With MACE-MPA-0 (machine-learned potential), we obtain for Ag4MgSn (F-43m) a volume per atom of 20.5 Å³/atom. With PET-OMat-S (machine-learned potential), we obtain for AsBe2P3Si2 (C2) a volume per atom of 17.4 Å³/atom. Calculations on PbRb2S4Th (P2/m) with r²SCAN yield a volume per atom of 30.3 Å³/atom. Calculations on AlCu2Ir (F-43m) with MACE-MPA-0 (machine-learned potential) yield a volume per atom of 13.0 Å³/atom. With SevenNet-l3i5 (machine-learned potential), we obtain for AlGaScZn (Pmmm) a volume per atom of 17.0 Å³/atom. With HSE06, we obtain for Sb2Sc3Se (Immm) (under uniaxial strain of -2.4% in the [100] direction) a volume per atom of 23.3 Å³/atom. Calculations on ZnSe (zinc selenide) (R3m) with PET-MAD-S 1.6 (machine-learned potential) yield a volume per atom of 22.8 Å³/atom. As measured, ZnSe (F-43m) has a volume of 22.55 Å³/atom (diffraction). With r²SCAN, we obtain for Ga2SeSi (I-42d) a volume per atom of 23.1 Å³/atom.